BiInAsSb (R3m) was studied in DFT (PBEsol), where its a-axis length equals 4.124 angstrom, its length of lattice vector c equals 21.90 angstrom, its crystal density equals 8.038 g/cc, its average distance from each atom to its closest neighbor equals 2.942 angstrom and its shortest interatomic distance d_min equals 2.896 angstrom.
A free-standing 2D crystal of Hf4PtS8TeSe was studied in MACE-MPA-0 (machine-learned potential), where its maximum phonon frequency at Γ (simulation cell) equals 323.3 1/cm.
a (010)-oriented Si2GeN4 surface (P2_1/m) (7.4 Å thick film) was studied in hybrid DFT (HSE06), where its ionisation energy equals 6.65 eV.
The (11-20) surface of NiFe (P-6m2) (5.0 Å film) was studied in DFT (PBE), where its net spin moment equals 1.80 Bohr magnetons per atom.
A sheet of 4H-SnS2 (P63mc) (1 layer) was studied in hybrid DFT (HSE06), where its theoretical band gap equals 2.40 eV. When bulk SnS2 (4-layer polytype, P63mc) is measured, the band gap is 2.22 eV (optical absorption).
A neutral aluminum vacancy (site 2 of 2) in InAl3P4 (I-42m) (relative to the pure elements, supercell of 32 atoms) was studied in DFT (PBEsol), where its energy of formation equals 5.00 eV.
PtSn4-type IrSn4 was studied in DFT (PBE), where its cell volume per atom equals 23.9 A^3/atom. Experiment gives IrSn4 (I41/acd) a volume of 22.66 Å³/atom (diffraction).
A cadmium substitutional on palladium (site 1 of 3) in ZrAl3-type MgPd3 (x_Cd = 8.33%) was studied in DFT (PBE) (remark: doubtful), where its density of states N(E) averaged over approximately EF ± 0.4 eV equals 0.537 states/eV per atom.